Computed values

CdMg2I6 in C2/m was studied in rev-vdW-DF2 (remark: doubtful), where its directionally averaged hole effective mass (harmonic mean) equals 0.959 m0.

SnVS2Se2 in P-3m1 was studied in DFT-LDA, where its computed energy band gap equals 0.00 eV.

Li2RaGeSe4 in I-42m was studied in MS0, where its E_f equals -1.24 eV/atom.

Within HSE06 hybrid DFT, SiTe2 in I4/mcm (remark: doubtful) is found to have a density of electronic states g(E) within roughly 0.2 eV on either side of the Fermi level of 0.176 states/eV per atom.

Within DD-r2SCANH, Zn3Cd3S2Se4 in Pm is found to have a computed smallest direct gap of 1.965 eV.

GaInS3 in P61 (-4.5% axial strain in the [0001] direction) was studied in r2SCAN meta-GGA, where its CBM effective mass equals 0.26 m0.

Fe3Pt2Pd3 in R-3m was studied in PBEsol+DMFT (remark: not the ground state), where its long-time d-shell moment in the paramagnet (maximum over sites) equals 2.854 Bohr magnetons and its highest instantaneous on-site magnetic moment of the d electrons equals 2.991 Bohr magnetons.

AgCu2 in C2/m was studied in TM (remark: doubtful: it includes the strain energy of another functional's geometry), where its structural energy difference relative to the P63/mmc form equals -126.2 meV per atom.

BiLa in P4/mmm (at a pressure of 6 GPa) was studied in r2SCAN meta-GGA (remark: doubtful), where its mean Fermi speed equals 3.914 10⁵ m/s.

BiIn2Pd4Zr4Sb in I-4 (biaxially strained by +1.5% in the (001) plane) was studied in GGA-PBEsol, where its volume equals 21.6 A^3/atom.

Within SevenNet-l3i5 (machine-learned potential), Pb3HgSe2Te2 in Cmmm is found to have a volume of 31.4 A^3/atom.

Within DFT-LDA, Cl in I4/mmm is found to have a density of electronic states g(E) within roughly 0.2 eV on either side of the Fermi level of 0.388 states/eV per atom and a mean Fermi speed of 12.50 10⁵ m/s.

C20H16Br2 in P-1 (-1.5% biaxial strain in the (001) plane) was studied in HISS, where its computed energy band gap equals 4.52 eV.

HfAg3NaS4 in Imm2 was studied in PET-MAD-S 1.6 (machine-learned potential), where its E_f equals -0.84 eV/atom.

MnBa2TeO6 in P4/mmm (P4/mmm configuration, 67% heteroatomic pairs) was studied in SevenNet-l3i5 (machine-learned potential), where its volume equals 14.7 A^3/atom. As measured, MnBa2TeO6 (Fm-3m) has a volume of 13.84 Å³/atom (100 K, diffraction).

In3ZnMg2Sr2Si4 in Cm was studied in r2SCAN meta-GGA, where its average distance from the In site to its 7 nearest neighbors equals 2.882 Å.